First-principles data

Au3InAl2 (P4/mmm) by hybrid DFT (HSE06) => mean atomic volume 18.1 Å3/atom
SnSc2Te4 (R-3m) by rVV10 => E_form -0.88 eV per atom
V10ScZr (C2/m) by DFT (r2SCAN) => theoretical density 6.029 g cm⁻³, mean nearest-neighbor separation 2.504 Å, a 9.082 Å, b-axis lattice constant 6.127 Å, c lattice constant 6.784 Å, conventional unit-cell parameter β 109.6 °
VInSe2 (P-6m2), +1.5% [0001]/[1-100] shear strain by DFT-PBEsol => lowest zone-center optical phonon frequency (negative if imaginary) 18.50 cm^-1
BiLaNa2SeS3 (Pm) by DFT-PBEsol => directional harmonic mean hole mass ⟨1/mh*⟩⁻¹ 0.520 m_0, polycrystalline shear modulus in the Voigt-Reuss-Hill approximation 23.58 GPa, polycrystalline Young's modulus (Hill) 59.24 GPa, Γ-point frequency of the computational cell's topmost phonon branch 243.0 cm^-1, formation energy referenced to the P2/m phases of Na2LaBiS4 and Na2LaBiSe4 9.737 meV per atom, isotropic Poisson ratio (VRH) 0.256
Hf5Se (C2/m), with the lattice vectors of Hf5Te by MACE-MPA-0 (machine-learned potential) (remark: doubtful: it relaxed to a cell whose proportions differ from the given one's by over 8%; without LO-TO splitting) => ω_max(Γ) 110 cm^-1
Ti2NiAg (Fm-3m) by DFT-PBEsol (remark: without LO-TO splitting) => ω_max(Γ) 228 cm^-1
t-ZrO2, (100) plane strained biaxially by +2%, remaining dimensions unchanged by DD-r2SCANH => calculated band gap 6.15 eV [experimental value: unstrained ZrO2 (tetragonal, P42/nmc): band gap = 5.8 eV]
fcc Ag by CHGNet 0.3.0 (machine-learned potential) => mean atomic volume 18.0 Å3/atom [experimental value: volume = 16.87 Å³/atom (diffraction)]
ScGe2SbSe4S (Cm) by DFT-PBEsol (remark: doubtful: the cell and its end members may not have kept one structure) => formation energy referenced to the Cm phases of ScGe2SbSe5 and ScGe2SbS5 0.104 meV per atom
InScN2 (Pmmn) by hybrid DFT (HSE06) => calculated direct gap Eg,dir 3.136 eV
GaAl4PAs4 (Imm2) by DFT (r2SCAN) => mean atomic volume 22.4 Å3/atom
Al4Cu2Ru (I4/mmm) by DFT (r2SCAN) => mean atomic volume 14.4 Å3/atom
ZrRb2Br5I (I4mm) by evGW@r2SCAN => calculated band gap 5.52 eV
AlCo7 (Fm-3m), uniaxial strain ∥ [001]: +1.5% by PBEsol+SOC => total magnetic moment per atom 1.26 μ_B/atom
chalcopyrite MgSiP2 by hybrid DFT (HSE06) => calculated direct gap Eg,dir 2.014 eV [experimental value: band gap = 2.03 eV (chalcopyrite, 298 K, pseudodirect, E perpendicular to c, photoconductivity)]